V3Ni (Pm-3n), Bi substituting for Ni, 1 in 8 by r²SCAN+rVV10 -> N(E) within ~0.4 eV of EF 1.233 states/eV per atom
Pd₂In₃ (P3̄m1), thallium-for-indium substitution (Tl_In) (11-fold site), substituted fraction x = 1/27 by SG4 -> N(E) within ~0.4 eV of EF 0.270 states/eV per atom
PtNi5Al6 (Pmmm), neutral Pt-on-Al antisite (next to 6 Al and 8 Ni), 24-atom cell by r2SCAN (remark: doubtful: the result may have an error that comes from the set-up or the analysis) -> average outward displacement of the defect's nearest neighbors 0.032 Å
MgCu2SiSe4 (Pmn21), B substituting for Cu, 1 in 8 by mBEEF -> calculated largest eigenvalue gap in the neighborhood of the Fermi level 1.537 eV, calculated E_LUMO − E_HOMO 1.537 eV
LaRhNiAl2 (P4/nmm), (100) surface, 8.5 Å film by r²SCAN+rVV10 -> work function 3.85 eV
ZrTeS₄, bromine-for-sulfur substitution (Br_S) (next to 2 Te and 1 Zr) in a sheet, substituted fraction x = 1/48 by HSE06 (remark: doubtful: the cells may differ in a second way, such as a distortion that only some of them made, so their differences needn't come from the stated change) -> conduction band minimum below the vacuum level 4.59 eV
AgAsO₃ (R3̄) by PBEsol -> calculated largest eigenvalue gap in the neighborhood of the Fermi level 0.341 eV, calculated E_LUMO − E_HOMO 0.341 eV
Rh₅Zn(101) (P4/mmm), 7.8 Å thick by r2SCAN -> γ_surf 2.32 J/m^2
Ti₅Ni₆Al (Immm) by EAM (force field) (remark: doubtful: it relaxed to a cell whose proportions differ from the given one's by over 8%) -> atomic volume 14.1 A^3/atom
perovskite YTiO₃, phosphorus-for-oxygen substitution (P_O) (5-fold site), substituted fraction x = 1/24 by r²SCAN+D3(BJ)-ATM -> calculated largest eigenvalue gap in the neighborhood of the Fermi level 1.460 eV, calculated E_LUMO − E_HOMO 0.063 eV; vs experimental value: undoped YTiO3 (Pnma): band gap = 0.6 eV (single crystal, 4 K, absorption onset)
FeGeOS(010) (P2₁2₁2₁), 7.2 Å thick by PBEsol -> γ_surf 0.57 J/m^2
Mg2Zn3STe4 (R3m), (11-20) surface, 6.4 Å film by LDA -> conduction band minimum below the vacuum level 3.41 eV